## FeB (Cmcm, #63)
PBE results
max. atomic moment: 1.28 μ_B
saturation magnetic polarisation Js: 0.00 T
magnitude of the spin polarisation P at the Fermi energy: 0.0 %
energy of the lowest non-ferromagnetic order relative to the ferromagnetic state: -2 meV per magnetic atom
measured: FeB (Pnma): ordered moment = 1.1 μB (for Fe, 4 K, magnetisation), saturation moment per atom = 0.56 μB (extrapolated to 0 K)

## LuCrB4 (Cmmm, #65)
PBEsol results
density: 8.18 g/cm3
total DOS at the Fermi energy: 0.07 per eV per atom

## monoclinic ZrO2
r2SCANh results
V/N: 11.7 Å^3/atom
measured: volume = 11.88 Å³/atom (diffraction)

## CoPd2AuSn4 (P2/m, #10)
r2SCAN results
incompressibility: 116 GPa

## Y2Ni9Ga (Cmmm, #65)
r2SCAN results
V/N: 13.5 Å^3/atom

## UNI (P4/nmm, #129)
PBEsol results
energy to promote an f electron to empty band states (Hubbard-I limit): 4.2 eV

## AgMnCl3 (R-3)
r2SCAN+U results
total magnetic moment per atom: 0.00 μB per atom

## FrSrSb (Pnma, #62)
r2SCAN+rVV10 results
total magnetic moment per atom: 0.00 μB per atom